r2SCAN+SOC predicts that tetragonal InZr<sub>2</sub>Mg (space group #123) (remark: doubtful: it includes the strain energy of another functional's geometry) has an energy of formation of -0.25 eV/atom.

TPSS gives HfTiO (space group P2/m) (1 + 1 superlattice) a density of states within about 0.4 eV of the Fermi level of 0.360 states/eV per atom.

HSE06 gives rhombohedral Cu<sub>3</sub>KCsRbP<sub>2</sub> (space group #166) (2/2 superlattice) an energy of formation of -0.37 eV/atom.

SevenNet-l3i5 (machine-learned potential) gives orthorhombic CoPt<sub>2</sub>Mo (space group #63) a volume of 14.3 Å³/atom.

HSE12s gives CePtSi (space group I41md) a calculated band gap of 0.00 eV. When it is measured, the band gap is 0 eV (a metal, no gap).

r2SCAN+D3(BJ) predicts that tetragonal Mg<sub>2</sub>BaSb<sub>2</sub> (space group #139) has an onset of strong absorption (10 per μm) of 1.974 eV, a reflectance at 589 nm of 41.50 %, a refractive index at 589 nm of 4.427, an extinction coefficient at 589 nm of 0.903, a refractive index at 193 nm of 0.834 and an extinction coefficient at 193 nm of 2.121.

r2SCAN gives tetragonal Pt<sub>3</sub>TaMg<sub>2</sub> (space group #123) (remark: doubtful: the k-mesh, or the interpolation on it, may be too coarse) a lattice constant a of 2.894 Å and a lattice constant c of 11.26 Å.

GFN1-xTB (tight binding) gives zinc-blende boron phosphide (space group #216) a hole mass (harmonic mean over directions) of 0.236 m_e.